Calculated properties

Pd(BF$_{4}$)F [C2/c] by r²SCAN+rVV10 → volume 12.4 Å³ per atom
Rb₄AsBr [C2/c, No. 15] by r²SCAN+rVV10 → volume 45.3 Å³ per atom
Ni$_{4}$Zn$_{3}$ intermetallic [R$\bar{3}$] by r2SCAN → volume 11.4 Å³ per atom
Mg$_{3}$ZnSn$_{3}$ intermetallic [Cmmm] by r2SCAN → volume 23.4 Å³ per atom
lanthanum magnesium molybdenum oxide La$_{2}$MgMoO$_{6}$ [P2$_{1}$/c] by r²SCAN+U → volume 12.7 Å³ per atom
C$_{4}$H$_{12}$N$_{2}$O$_{13}$Si$_{6}$ [C2/c] by r²SCAN+rVV10 → volume 9.8 Å³ per atom [experiment: volume 10.09 Å³/atom (diffraction)]
Au$_{2}$Be intermetallic [I4/mmm] by r2SCAN → volume 14.3 Å³ per atom
Cr3Ni7 [C2/m] by r2SCAN → volume 11.1 Å³ per atom
Y$_{2}$Al$_{2}$Sn intermetallic [P4/mbm] by r2SCAN → volume 23.7 Å³ per atom
CaGeSi [R3m] by r2SCAN → volume 23.1 Å³ per atom
La$_{2}$Ru$_{2}$Zn intermetallic [C2/c] by r2SCAN → volume 21.7 Å³ per atom
AgNb(PO$_{4}$)$_{2}$ [C2/m] by r2SCAN → volume 15.1 Å³ per atom
MgIn$_{12}$Bi$_{7}$ intermetallic [R$\bar{3}$] by r²SCAN+rVV10 → volume 28.8 Å³ per atom
C18H12BrNO3 [P1] by r²SCAN+rVV10 → volume 10.8 Å³ per atom
ytterbium platinum oxide YbPtO$_{3}$ [Cmcm] by r2SCAN → volume 11.6 Å³ per atom
TiTa$_{5}$Nb$_{6}$ intermetallic [Immm] by r2SCAN → volume 18.0 Å³ per atom